Calculated properties

tetragonal NbW in P4/nmm, No. 129, 4/4 superlattice; PBEsol; volume: 16.5 Å³ per atom
hcp rhenium; PBEsol; lowest optical phonon at the zone centre (negative if imaginary): 91.80 cm⁻¹; resistivity from phonons at 300 K (in the basal plane): 14.23 μΩ cm; resistivity from phonons at 300 K (along c): 10.04 μΩ cm; electron-phonon coupling constant λ: 0.675; electrons' mean free path at 300 K: 5.516 nm [expt.: resistivity 17.5 μΩ cm (single crystal, in the basal plane, 275 K), resistivity 17.63 μΩ cm (hcp, single crystal, along c, 300 K), electron–phonon coupling constant 0.46 (by McMillan's formula, McMillan formula from Tc and Debye temperature)]
fcc copper, (001)-plane biaxial strain: -2.25%; SevenNet-0 (machine-learned potential); volume: 11.6 Å³ per atom [expt.: unstrained Cu (Fm-3m): volume 11.49 Å³/atom (180 K, diffraction)]
rhombohedral ordered Mg0.5Zn0.5Se in R-3m, No. 166; PBEsol; theoretical smallest direct gap: 0.624 eV
tetragonal WVC2 in P-4m2, No. 115; SCAN; volume: 12.0 Å³ per atom
LaCdGe in P63mc; r2SCAN; volume: 25.8 Å³ per atom
β-cristobalite SiO2 in I-42d, -3% biaxial strain in the (001) plane; PBEsol; volume: 14.4 Å³ per atom [expt.: unstrained SiO2 (P3221): volume 12.57 Å³/atom (diffraction)]
K4BrF3 in Pm-3m; LDA; bulk modulus: 29 GPa
rhombohedral HfGeN2 in R3m, No. 160; rVV10; energy of formation: -0.55 eV per atom
2H-LiNbS2 in P63/mmc, -1.5% uniaxial strain along [0001], other dimensions held; PBEsol; mean distance to the nearest neighbour: 2.482 Å; shortest distance from Nb to its first shell of neighbours: 2.473 Å; longest distance from Nb to its first shell of neighbours: 2.473 Å
trigonal Cu2Al3 in P-3m1, No. 164; r2SCAN; resistivity times mean free path, ρλ (along c): 15.40 10⁻¹⁶ Ω m²
rock-salt PbTe in Fm-3m; rev-vdW-DF2; volume: 36.0 Å³ per atom [expt.: volume 33.36 Å³/atom (120 K, diffraction)]